{"formula": "Mg2HgZn3Te6", "sg": "P3m1", "xc": "PET-MAD-S 1.6 (machine-learned potential)", "V/N [A^3/atom]": 31}
{"formula": "S8 Sn3 Zr1", "sg": "R-3m", "xc": "PET-OMAD-S (machine-learned potential)", "enthalpy of formation [eV per atom]": -0.7}
{"formula": "Cd1 Te1", "xc": "LDA", "bulk elastic modulus [GPa]": 46, "measured": "bulk modulus 42 GPa (cubic ZnS type, mean cation polyhedral modulus, equals crystal's by symmetry)"}
{"formula": "S3 Se1 Sn4", "sg": "Imm2", "case": "-3% uniaxial strain parallel to [100]", "xc": "HSE06@PBE", "remark": "doubtful: the k-points may have missed a band edge, or a crossing of bands", "theoretical band gap [eV]": 0.5, "measured": "SnS0.75Se0.25 (alloy, orthorhombic, Pnma): smallest direct gap 1.2 eV (film, UV-Vis transmission)"}
{"formula": "Ag1 Cu1 Ni1 Sn1", "sg": "Pmn2₁", "xc": "PBEsol", "average DOS within approximately ±0.2 eV of the Fermi level [states/eV per atom]": 0.444}
{"formula": "Al1 N1", "xc": "MACE-MPA-0 (machine-learned potential)", "V/N [A^3/atom]": 11, "measured": "volume 10.43 Å³/atom (diffraction)"}
{"formula": "rock-salt ScP", "sg": "Fm-3m", "xc": "PBEsol", "density [g/cm3]": 3.486, "average distance from each atom to its closest neighbor [angstrom]": 2.625, "a-axis length [angstrom]": 5.250, "average nearest-neighbor distance at the 6-coordinate P site [angstrom]": 2.625, "measured": "density 3.365 g/cm³ (NaCl type, powder, x-ray density), a = 5.312 Å (X-ray diffraction)"}
{"formula": "Y2Sc2AlN5", "sg": "Cm", "case": "-3.6% uniaxial strain along [100]", "xc": "PET-MAD-S 1.6+D3(BJ) (machine-learned potential)", "V/N [A^3/atom]": 12}
{"formula": "Hf1 O6 Pb1 Sr1 Zr1", "sg": "Pm", "xc": "PBE", "theoretical Eg (direct) [eV]": 3.354}
{"formula": "As1 In2 P1", "sg": "P-4m2", "xc": "PBE", "density [g/cm3]": 4.973, "average distance from each atom to its closest neighbor [angstrom]": 2.615, "a-axis length [angstrom]": 4.294, "lattice parameter c [angstrom]": 6.076, "average nearest-neighbor distance at the 4-coordinate In site [angstrom]": 2.630}
{"formula": "Cu1 Ni1", "sg": "P-6m2", "xc": "PBEsol", "c-axis resistivity–mean free path product [10⁻¹⁶ Ω m²]": 10.55}
{"formula": "Ge1 Hf1 O3", "sg": "Amm2", "case": "in the GeTiO₃ lattice", "xc": "PBE", "electron band mass [m_e]": 0.50}